At the r²SCAN level, Ti3Zn2Al2 [Cmmm] shows a formation enthalpy of -0.36 eV per atom.

At the r2SCAN with the coupling to phonons level, Ni3Si [Pm-3m] shows a γ (r2SCAN, with SOC correction if any) of 6.24 mJ/(mol K²).

According to Meep, on r2SCAN, WMoB [Fmmm] has a photomask dense-line image contrast of 94.0 % and a mask ΔBF between two pitches of 6.2 nm.

At the an index that was given by hand level, K4ZnBi2 [R-3m] (gap: HSE06, wavelength: 193, period: 100, width: 30, height: 150) (remark: with an index that was given by hand) shows a wire grid polarizer contrast ratio at 193 nm of -1.5 dB, a WGP transmittance at 193 nm of 12 %, an index of refraction of the film at 193 nm of 0.56 and a 193 nm k value of the film of 1.25.

At the r2SCAN+U level, alpha-copper arsenate [P21/c] shows a bulk modulus B of 113 GPa.

At the r2SCAN, from the Fermi surface level, Ca4OsN4 [P-1] shows an average Drude plasma frequency of 0.36 eV.

According to r²SCAN, the (010) face of MgZn2BeO4 [Pmn21] has a surface formation energy of 1.23 J m-2.

In the lab, Ca2BiO2(AsO4) (Cmc21) shows a volume of 14.75 Å³/atom (diffraction). At the HSE06 level, Ca2BiO2(AsO4) [Cmc21] shows a cell volume per atom of 14.9 Å^3/atom.

According to Boltzmann equation in the hybrid HSE06+D3, ZnAlSbTe [R3m] (temperature: 300) has a mean phonon thermal conductivity at room temperature from Boltzmann transport with the HSE06 hybrid functional of 18.00 W/(m·K), a HSE06-BTE phonon thermal conductivity at room temperature, minimised over all directions of 16.91 W/(m·K), a ratio of maximum to minimum directional lattice thermal conductivity at room temperature from the Boltzmann transport equation with HSE06 of 1.10, a mean relative phonon linewidth at room temperature (BTE, HSE06) of 0.64 % and a coherence fraction κ_C/κ_L at room temperature (HSE06, BTE) of 0.32 %.

At the r²SCAN level, ordered Hf0.5Ti0.5Ni3 [P63/mmc] shows a mass density of 10.01 g/cm³, a decomposition energy (negative if stable) of 21 meV/atom, an energy of cohesion of 5.33 eV per atom and a DOS at the Fermi level of 0.18 per eV per atom.

According to r²SCAN, Ni2CuB [Pnma] has a mass density of 8.44 g/cm³, an energy of cohesion of 5.01 eV per atom and a DOS at the Fermi level of 0.512 per eV per atom.

According to r2SCAN0, trirutile-type lithium hexafluorogermanate has a formation enthalpy of -3.05 eV per atom.